{"compound": "tetragonal Ge3 Ru2", "space_group": "I4/mmm, #139", "method": "DFT-PBE", "volume [Å³ per atom]": 14.9, "experiment": "Ge3 Ru2 (Pbcn): volume = 14.68 Å³/atom (diffraction)"}
{"compound": "trigonal Ag2 Au1 In1", "space_group": "P3m1, #156", "method": "DFT-r2SCAN", "volume [Å³ per atom]": 18.8}
{"compound": "γ-TiCu", "space_group": "P4/nmm, #129", "method": "EAM (force field)", "volume [Å³ per atom]": 14.8, "experiment": "volume = 14.22 Å³/atom (diffraction)"}
{"compound": "tetragonal Co1 Cu2 Ti1", "space_group": "P4mm, #99", "method": "DFT (LDA)", "volume [Å³ per atom]": 11.7}
{"compound": "tetragonal CaC2", "method": "r²SCAN+D3(BJ)", "volume [Å³ per atom]": 15.7, "experiment": "CaC2 (P-1): volume = 16.32 Å³/atom (diffraction)"}
{"compound": "cubic B1 N1", "space_group": "F-43m, #216", "method": "PET-MAD-S 1.6 (machine-learned potential)", "volume [Å³ per atom]": 5.9, "experiment": "volume = 5.91 Å³/atom (diffraction)"}
{"compound": "Ga1 N1", "system": "-1% isotropic strain within the (0001) plane", "method": "SCAN", "volume [Å³ per atom]": 11.2, "experiment": "unstrained Ga1 N1 (P63mc): volume = 11.52 Å³/atom (diffraction)"}
{"compound": "trigonal C2 Ta3 V1", "space_group": "P3m1, #156", "method": "RPBE", "volume [Å³ per atom]": 13.5}
{"compound": "matlockite-type SrFBr", "space_group": "P4/nmm", "method": "DFT-PBE", "volume [Å³ per atom]": 22.7}
{"compound": "hexagonal HfB2", "system": "at 2.5 GPa", "method": "DFT-PBE", "volume [Å³ per atom]": 9.8, "experiment": "HfB2 (P6/mmm) at ambient pressure: volume = 9.90 Å³/atom (diffraction)"}
{"compound": "trigonal Cd1 Si2", "space_group": "P-3m1, #164", "method": "PET-OMat-S (machine-learned potential)", "volume [Å³ per atom]": 20.4}
{"compound": "rhombohedral C1 Ca1 N2", "space_group": "R-3m, #166", "method": "SevenNet-0 (machine-learned potential)", "volume [Å³ per atom]": 14.9, "experiment": "volume = 14.54 Å³/atom (diffraction)"}
{"compound": "hexagonal C2 Hf1", "space_group": "P6/mmm, #191", "method": "PW91", "volume [Å³ per atom]": 9.8}
{"compound": "Zr2N2S", "space_group": "P-3m1", "system": "+2% biaxial strain in the (0001) plane", "method": "PET-MAD-S 1.6 (machine-learned potential)", "volume [Å³ per atom]": 15.0, "experiment": "unstrained Zr2N2S (P-3m1): volume = 14.43 Å³/atom (diffraction)"}
{"compound": "rhombohedral Ir3 S2 Sn2", "space_group": "R-3m, #166", "method": "DFT-r2SCAN", "volume [Å³ per atom]": 18.1}
{"compound": "niccolite (NiAs)", "system": "uniaxial strain ε = +1.5% along [0001]", "method": "DFT-PBEsol", "volume [Å³ per atom]": 13.9, "experiment": "unstrained NiAs (P63/mmc): volume = 14.07 Å³/atom (diffraction)"}